InGaAl2O6 (space group Cm), uniaxial [001] strain of +1.5%, laterally clamped | PET-OMat-S (machine-learned potential) (remark: doubtful: it relaxed to a cell whose proportions differ from the given one's by over 8%) | ΔE vs. the undeformed cell 2.303 meV atom⁻¹ | σ (uniaxial, tension positive) 4.414 GPa
stumpflite (PtSb) | PBE | calculated density 12.29 g/cm^3 | mean nearest-neighbour (NN) spacing 2.789 angstrom | a-axis lattice constant 4.221 angstrom | c lattice constant 5.548 angstrom | mean distance between the platinum site and the 8 closest atoms 2.797 angstrom [experiment: a = 4.12, c = 5.47 Å (diffraction)]
CaCo2Se4 (space group Fd-3m) | r²SCAN | calculated density 5.218 g/cm^3 | mean nearest-neighbour (NN) spacing 2.486 angstrom | a-axis lattice constant 10.65 angstrom | mean distance between the selenium site and the 4 closest atoms 2.515 angstrom
NaLi2CuHfSe4 (space group P-42m) | PET-OMat-S (machine-learned potential) | min. optical phonon freq. at Γ (imag. as negative) 61.64 cm-1
ScTaO4 (space group I41/a) | PBE | V/N 11 Å3/atom
RuNiAg (space group Fmm2), at the lattice parameters of RuNiCu | AM05 | electronic density of states near the Fermi level (within about 0.2 eV) 1.338 states/eV per atom | average Fermi velocity 2.739 10⁵ m/s
OsTcO6 (space group P4/mmm) | LAK (remark: doubtful: it includes the strain energy of another functional's geometry) | E_f -1.3 eV/atom
SrMgNi4O8 (space group I-4m2), spin-paired calculation | PBEsol | V/N 12 Å3/atom
A15 Nb3Al (space group Pm-3n), -2% (001) biaxial strain | PBEsol | V/N 17 Å3/atom
beta-Li2SO4 (space group P21/c), -3% strain applied along the [010] axis | SevenNet-l3i5 (machine-learned potential) | V/N 12 Å3/atom [experiment: unstrained Li2SO4 (P21/c): volume 11.70 Å³/atom (diffraction)]
Ru2GeSi (space group P21), uniaxial [001] strain of +1.6%, laterally clamped | optB88-vdW (remark: doubtful: the gap is so narrow that the bands may be crossed or inverted) | calculated Eg^dir 0.268 eV [experiment: unstrained RuSi0.5Ge0.5 (alloy, P213): band gap 0.2 eV (electrical transport)]
InAl2P3 (space group P3m1) | PBEsol | electron effective mass 0.43 m₀